Calculated properties

When Zr3PtGa3 (C2/m) is calculated with r2SCAN, the calculated Eg (with SOC) is 0.00 eV.
We ran r2SCAN on LaAu₂Zn₃ (P6/mmm, no. 191) and found that its calculated Eg (with SOC) is 0.00 eV.
When Pd8SnGe2 (Immm) is calculated with r2SCAN, the calculated Eg (with SOC) is 0.00 eV.
We ran r2SCAN on Mg₃Ag₄Sn₂ (C2/m, no. 12) and found that its calculated Eg (with SOC) is 0.00 eV.
When Ba₂Pt₄GaGe₃ (P-4m2, no. 115) is calculated with r2SCAN, the calculated Eg (with SOC) is 0.00 eV.
We ran HSE06 on Cd5ZnBr12 (C2/m) and found that its calculated Eg (with SOC) is 3.94 eV.
When Zr2PtAl2 (P4/mbm) is calculated with r2SCAN, the calculated Eg (with SOC) is 0.00 eV.
When Ir₅Pd (Cmmm, no. 65) is calculated with r2SCAN, the calculated Eg (with SOC) is 0.00 eV.
We ran r2SCAN on SrLa₂Ir (R-3m, no. 166) and found that its calculated Eg (with SOC) is 0.00 eV.
When Ag₃Au₄Al (P4/mmm, no. 123) is calculated with r2SCAN, the calculated Eg (with SOC) is 0.00 eV.
When Ba₄PoSeI₂ (P2/m, no. 10) is calculated with r²SCAN+rVV10, the calculated Eg (with SOC) is 0.00 eV.
We ran r²SCAN+rVV10 on cubic antiperovskite Ba₃SnN and found that its calculated Eg (with SOC) is 0.00 eV.
We ran r²SCAN+rVV10 on TlSb (C2/m) and found that its calculated Eg (with SOC) is 0.00 eV.
When TaFe2 (Fd-3m) is calculated with r2SCAN, the calculated Eg (with SOC) is 0.00 eV. Experiment gives TaFe2 (P63/mmc) a band gap of 0 eV (metallic, no gap).
When Mn₃Cr₃Te₈ (R-3m, no. 166) is calculated with r²SCAN+rVV10, the calculated Eg (with SOC) is 0.00 eV.
When RhBi₃ (Im-3, no. 204) is calculated with r²SCAN+rVV10, the calculated Eg (with SOC) is 0.00 eV. In experiments on RhBi3 (NiB3 type, orthorhombic, Pnma), the band gap is 0 eV (a metal, no gap).
When Rh₃InPbS₂ (R-3m, no. 166) is calculated with HSE06, the calculated Eg (with SOC) is 0.00 eV.
When V₅PdPt₄ (P4/mmm, no. 123) is calculated with r2SCAN, the calculated Eg (with SOC) is 0.00 eV.
We ran r2SCAN on TaW₅Mo₄ (P4/mmm, no. 123) and found that its calculated Eg (with SOC) is 0.00 eV.
We ran r2SCAN on PtCuAl (Fdd2, no. 43) and found that its calculated Eg (with SOC) is 0.00 eV.
We ran r²SCAN+rVV10 on Y₄Bi₂N (I4/mmm, no. 139) and found that its calculated Eg (with SOC) is 0.00 eV.
When LaAtBr (Cmcm, no. 63) is calculated with HSE06, the calculated Eg (with SOC) is 0.00 eV.
When GdCuPb (P6₃mc, no. 186) is calculated with r2SCAN, the calculated Eg (with SOC) is 0.00 eV.
We ran HSE06 on Pa₂Co₆C (Fm-3m, no. 225) and found that its calculated Eg (with SOC) is 0.00 eV.